silver thiophosphate [Pmn21] | r²SCAN | density: 4.66 g/cm³ | energy above competing phases: -21 meV/atom | cohesive energy: 3.24 eV/atom
NbCaN2 [R-3m] | r2SCAN+DMFT at 600 K with no U on the anions, paramagnetic, from the conductivity under 0.5 eV | plasma energy of the conductivity under 0.5 eV by DMFT: 4.60 eV
MgAg2GeS4 [I-4], temperature: 300 | Boltzmann equation in PET-MAD, on a structure that the potential relaxed and DFT didn't | share of the lattice thermal conductivity that is tunnelling between modes at 300 K by the Boltzmann equation in a learned potential: 20.69 % | share of the heat-carrying phonons' scattering that is by four-phonon collisions at 300 K by the Boltzmann equation in a learned potential: 27.9 % | free path beyond which half of the heat is carried at 300 K by the Boltzmann equation in a learned potential: 10.2 nm | lattice thermal conductivity along a at 300 K by the Boltzmann equation in a learned potential: 0.75 W/(m K) | lattice thermal conductivity along b at 300 K by the Boltzmann equation in a learned potential: 0.75 W/(m K) | lattice thermal conductivity along c at 300 K by the Boltzmann equation in a learned potential: 0.67 W/(m K)
L21 GaMnCo2 | r²SCAN | density: 8.81 g/cm³ | energy above competing phases: -1 meV/atom | cohesive energy: 4.09 eV/atom | states at Fermi level: 0.59 per eV per atom
Sn2Mg2AsP3 [C2] | an optimally tuned hybrid (PBE-based) | tuned share of exact exchange at short range: 23.5 % | spread of the Wannier function that it's tuned on: 2.91 Å²
zinc-blende boron phosphide | Boltzmann equation in r2SCAN | share of the lattice thermal conductivity that is tunnelling between modes at 300 K by the Boltzmann equation in r2SCAN: 0.11 % | ratio of the best direction's lattice thermal conductivity to the worst's at 300 K by the Boltzmann equation in r2SCAN: 1.00 | lattice thermal conductivity in its worst direction at 300 K by the Boltzmann equation in r2SCAN: 470.26 W/(m K) | mean width of the phonons, as a share of their frequency, at 300 K by the Boltzmann equation in r2SCAN: 0.15 % | mean lattice thermal conductivity in r2SCAN at 300 K: 470.26 W/(m K) [experimental value: thermal conductivity = 350 W/(m K) (300 K)]
PdAuO2 [C2/m], wavelength: 633, thickness: 10 | r²SCAN | share of sunlight that a flat surface absorbs: 61 % | transmittance of daylight through a film 10 nm thick: 47 % | width of the hyperbolic range of photon energy: 0.00 eV | contrast of the reflectance between polarisations at 633 nm: 7 points | mean absorption of a small sphere in water from 400 to 700 nm: 13.4 μm² per μm³ | mean absorption of a small sphere in water from 700 to 1350 nm: 8.1 μm² per μm³
MoTaC (2 0 1) [C2/m] | r²SCAN | surface energy: 2.98 J/m²
Ir5VSc2B2 [P4/mbm] | r²SCAN | largest atomic moment: 1.17 μB | magnetisation: 0.00 T | size of the spin polarisation at Fermi level: 0.00 % | lead of parallel spins over the best other order: -9 meV per magnetic atom
Nb2Te2Se [P21/m] | r²SCAN | volume: 23.6 Å³ per atom
Cr2Te3 [P-31c] | r2SCAN+DMFT at 600 K with a fixed double counting | resistivity's change with a tenth of the assumed scattering rate: 39 % | paramagnet's electronic thermal conductivity at 600 K by DMFT: 3.8 W/(m K)
Ti3Sr4O10 [I4/mmm] | r2SCAN+rVV10 | net magnetic moment: 0.00 μB per atom
zinc-blende GaP [F-43m] | B3LYP | net magnetic moment: 0.00 μB per atom
SrTlI3 [Cmcm] | rev-vdW-DF2 | calculated least direct gap: 3.38 eV
Ga3Cs5Se7 [C2/m] | r2SCAN+rVV10 | formation energy: -1.24 eV per atom
CuBS2 [I-42d], temperature: 600, bands: hse06, doping: 21 | Boltzmann transport at a constant relaxation time (r2SCAN's bands fitted to HSE06's, with spin-orbit coupling) | Seebeck coefficient with 10²¹ electrons per cm³ at 600 K from the bands alone: -71 μV/K | conductivity mass with 10²¹ electrons per cm³ at 600 K: 0.50 mₑ | complexity factor with 10²¹ electrons per cm³ at 600 K: 3.8 | peak power factor with electrons at 600 K for 10 fs: 27.2 μW/(cm K²) | peak power factor with electrons at 600 K for 10 fs along the best axis: 34.8 μW/(cm K²) | ratio of the best axis's peak power factor with electrons at 600 K to the worst axis's at that doping: 1.3
copper molybdate-III | r2SCAN+U (remark: without scattering by spins) | lattice thermal conductivity along a at 300 K by the Boltzmann equation in r2SCAN+U: 5.05 W/(m K) | lattice thermal conductivity along b at 300 K by the Boltzmann equation in r2SCAN+U: 6.75 W/(m K) | lattice thermal conductivity along c at 300 K by the Boltzmann equation in r2SCAN+U: 4.65 W/(m K) | lattice thermal conductivity in its best direction at 300 K by the Boltzmann equation in r2SCAN+U: 8.27 W/(m K) | mean lattice thermal conductivity with one isotope of each element at 300 K by the Boltzmann equation in r2SCAN+U: 5.81 W/(m K)
NbHfC2 [R-3m] | isotropic Eliashberg theory in r2SCAN | superconducting temperature by isotropic Eliashberg theory: 6.1 K
Hf5TaC4 [C2/m] | r²SCAN | density: 12.90 g/cm³ | energy above competing phases: 102 meV/atom | cohesive energy: 7.84 eV/atom | states at Fermi level: 0.50 per eV per atom
Y3C2 [P-3m1] | rev-vdW-DF2 | calculated band gap: 0.00 eV
thortveitite-type scandium pyrogermanate [C2/m] | r2SCAN0 | formation energy: -2.83 eV per atom
KNa2GaS3 [P21/c] | HSE06 | calculated least direct gap: 4.04 eV | calculated band gap with spin-orbit coupling: 3.96 eV
La2CN3Cl [Cmmm] | r2SCAN+rVV10 | volume: 18.0 Å³ per atom [experimental value: volume = 18.23 Å³/atom (293 K, diffraction)]
AlZn2AgS4 [I-42m] | r²SCAN | density: 4.01 g/cm³ | energy above competing phases: 13 meV/atom | cohesive energy: 3.59 eV/atom